DFT results

[PBEsol+DMFT] Pt3Mn4 (R3), at 5 GPa (remark: not the ground state): largest long-lived d-shell local moment in the paramagnetic state = 3.353 μ_B, max. instantaneous d moment = 3.567 μ_B
[LDA] AgNiY (Pmma): electronic density of states near the Fermi level (within about 0.2 eV) = 0.749 states/eV per atom
[HSEsol] Mn2O3 (R-3): magnetic moment per atom = 0.00 Bohr magnetons per atom
[PET-MAD-S 1.6 (machine-learned potential)] Pt5CuP (P4/mmm), -1.2% uniaxial strain along [100]: strain energy = 1.040 meV per atom, uniaxial normal stress (compression negative) = -1.899 GPa
[r2SCAN+D3(BJ)] C6H4Br2O2Se (Pc), pressure: 0.5 GPa: cell volume per atom = 13.3 Å³ per atom [observed: C6H4Br2O2Se (Pc) at ambient pressure: volume 13.96 Å³/atom (120 K, diffraction)]
[PBEsol] Ir7Zr (Fm-3m): electronic density of states near the Fermi level (within about 0.2 eV) = 0.736 states/eV per atom, isotropic shear modulus μ (Hill approximation) = 200.1 GPa, Young's modulus (Voigt–Reuss–Hill average) = 502.3 GPa, elastic constant C11 = 544.6 GPa, elastic constant C12 = 240.6 GPa, elastic constant C44 = 240.5 GPa
[rVV10] AuUSb2 (P4/nmm): magnetic moment per atom = 0.00 Bohr magnetons per atom [observed: saturation moment per atom 0.2 μB (1.9 K, spontaneous magnetization)]
[mBJ] ScWN3 (C2/m): calculated direct band gap = 1.510 eV
[HSE06] FeF2 (I4/mmm) (remark: doubtful): calculated band gap = 3.77 eV
[HSE06] Na3TeF (Pm-3m): calculated band gap = 3.11 eV
[r2SCAN+D3(BJ)] C6F8O4 (P-1): calculated direct band gap = 3.480 eV
[PBEsol+DMFT] NiSn2SrF8 (P2/m): calculated band gap = 4.00 eV
[optB88-vdW] Nb2PtS6 (P-1), ordered C2/m structure: electronic density of states near the Fermi level (within about 0.4 eV) = 0.452 states/eV per atom
[r2SCAN] ZnMg3S4 (P-43m): cell volume per atom = 21.8 Å³ per atom
[r2SCAN] PbPd7Sb2 (Fmmm): reflectance R at λ = 589 nm = 62.24 %, index of refraction at 589 nm = 2.270, k (589 nm) = 3.654, index of refraction at 193 nm = 1.296, k (193 nm) = 1.710
[HISS+SOC] NiSrS2O (Cmcm) (remark: doubtful: it relaxed to a cell whose proportions differ from the given one's by over 8%): calculated band gap = 1.54 eV